Computed values

## YSc2AlC (P4/mmm)
HSE results
formation energy: -0.7 eV per atom

## Y2Sc2BiS3 (Cmmm)
vdW-DF-cx results
formation energy: -1.9 eV per atom

## Rh3VAs4 (Pm)
LDA results
remark: doubtful: it includes the strain energy of another functional's geometry
formation energy: -0.5 eV per atom

## PdNi3Ge2 (P4mm)
GGA-PBEsol results
formation energy: -0.4 eV per atom

## Ca2ZnO3 (P-3m1)
RPA@r²SCAN results
remark: doubtful: it includes the strain energy of another functional's geometry
formation energy: -2.7 eV per atom

## HfTi2SSe5 (P3m1)
HSE results
remark: doubtful: it includes the strain energy of another functional's geometry
formation energy: -1.4 eV per atom

## LiTiPb2O6 (I4/m)
rMS-RPBEl results
remark: doubtful: it includes the strain energy of another functional's geometry
formation energy: -1.3 eV per atom

## Ga4PAsSb2 (Amm2)
SevenNet-0 (machine-learned potential) results
formation energy: -0.2 eV per atom

## C5FeO5 (C2/c)
r²SCAN results
remark: doubtful: it includes the strain energy of another functional's geometry
formation energy: -0.7 eV per atom

## K2UBr6 (Fm-3m)
HSE results
formation energy: -1.8 eV per atom

## Ga6O (R-3m)
LDA results
remark: doubtful: it includes the strain energy of another functional's geometry
formation energy: -0.4 eV per atom

## Hg2SSe (P3m1)
GGA-PBEsol results
formation energy: -0.2 eV per atom

## TiRu6Al (Pmm2)
PET-OMat-S (machine-learned potential) results
formation energy: -0.2 eV per atom

## Cd2InSn (P21/m)
GGA-PBEsol results
formation energy: 0.0 eV per atom

## Cr2Al (I4/mcm)
RPA@r²SCAN results
remark: doubtful: it includes the strain energy of another functional's geometry
formation energy: 0.3 eV per atom
experimental value: Cr2Al (C11, I4/mmm): formation enthalpy -32.7 kJ/mol, or -0.113 eV/atom

## HfMn2Ni9 (P4/mmm)
r²SCAN+rVV10 results
remark: doubtful: it includes the strain energy of another functional's geometry
formation energy: -0.3 eV per atom

## Ti3Rh2Cu (P-3m1)
BLYP results
remark: doubtful: it includes the strain energy of another functional's geometry
formation energy: -0.5 eV per atom

## Cd2Hg2S2SeTe (Amm2)
r²SCAN results
formation energy: -0.4 eV per atom

## Zr2IrRh3 (R-3m)
GGA-PBEsol results
formation energy: -0.6 eV per atom

## Fr3CuAg2Sb2 (C2/m)
GGA-PBEsol results
formation energy: -0.2 eV per atom

## Rh2Au (P-3m1)
vdW-DF2 results
remark: doubtful: it includes the strain energy of another functional's geometry
formation energy: 0.4 eV per atom

## TiSn3S6Te2 (P3m1)
r²SCAN-L results
remark: doubtful: it includes the strain energy of another functional's geometry
formation energy: -0.6 eV per atom

## Pb3CdS4 (Pmn21)
r²SCAN results
formation energy: -0.7 eV per atom

## Pu4YCo3 (I4/mcm)
SevenNet-0 (machine-learned potential) results
remark: doubtful: it relaxed to a cell whose proportions differ from the given one's by over 8%
formation energy: 0.1 eV per atom

## Al3Ni4 (I4/mmm)
r²SCAN results
formation energy: -0.4 eV per atom

## Sc6Ru3Zn3BC2 (C2/m)
GGA-PBEsol results
formation energy: -0.4 eV per atom

## SnS (I4/mmm)
r²SCAN results
formation energy: -0.4 eV per atom
experimental value: SnS (Pnma): formation enthalpy -100 kJ/mol (298 K)

## Hf3Zr2WN6 (P3m1)
SOGGA11 results
formation energy: -1.5 eV per atom

## UIr6Ge6 (P6/mmm)
SevenNet-l3i5 (machine-learned potential) results
remark: not the ground state
formation energy: -0.3 eV per atom

## low-cristobalite AlPO4
GGA-PBEsol results
formation energy: -2.7 eV per atom
experimental value: AlPO4 (P3221): formation enthalpy -1734 kJ/mol, or -2.995 eV/atom (298.15 K, HF solution calorimetry of Juza et al.)

## CoCuAl (Imma)
GGA-PBEsol results
formation energy: -0.1 eV per atom

## Ni2CuAuSe8 (C2/m)
rev-vdW-DF2 results
formation energy: -0.2 eV per atom